When AuAg₂Sn₂Sb (R-3m) is calculated with DFT-HSE06 (remark: doubtful: it includes the strain energy of another functional's geometry), the formation energy is 0.22 eV per atom.
When Ti₄ZrN₄ (I4/m) is calculated with DFT-PBEsol, the bulk modulus is 246 GPa.
When ScAgSSe (Cm) (-1% biaxial strain in the (010) plane) is calculated with MACE-MPA-0 (machine-learned potential), the lowest optical phonon at the zone centre (negative if imaginary) is 58.42 cm⁻¹.
When GST124 (GeSb₂Te₄) (R3m) (+2.25% [1-100]/[0001] shear strain) is calculated with rVV10 (remark: without LO-TO splitting), the highest zone-center phonon frequency is 171 cm⁻¹. In the lab, GeSb2Te4 (alloy, R-3m) shows a highest zone-centre phonon of 172.5 cm⁻¹ (film, Raman scattering at 633 nm).
We ran DFT-HSE06 on beta-bismuth tetratitanate (uniaxial strain ∥ [010]: -0.5%) (remark: without LO-TO splitting) and found that its highest zone-center phonon frequency is 918 cm⁻¹.
When ordered MgAs₀.₅P₃.₅ (P1) (biaxially strained by +2% in the (001) plane, cell otherwise fixed) is calculated with DFT-PBEsol, the energy relative to the unstrained cell is 6.266 meV/atom and the mean in-plane stress, positive in tension is 2.426 GPa.
When CuAgIn4Sn4 (Amm2) is calculated with PET-OMAD-S (machine-learned potential), the highest zone-centre vibration of the computed cell is 127.9 cm⁻¹.
When BaAcO2Br (I4mm) is calculated with MACE-MPA-0 (machine-learned potential), the volume is 26.5 Å³ per atom.